sodium iron trifluoride (#63); r²SCAN+rVV10; total magnetic moment per atom 0.80 Bohr magnetons per atom
Ga₃S₄Sb (#139), (100)-oriented surface, 8.1 Å film; GGA-PBEsol; surface formation energy 0.27 J m-2
1T-vanadium ditelluride (#164); PBE+D3(BJ); average volume per atom 23.4 Å^3/atom; vs observed: VTe2 (C2/m): volume = 24.47 Å³/atom (diffraction)
indium monosulfide (#12), nanosheet, 3 layers; PBE+D3(BJ); E_vac − E_CBM 4.01 eV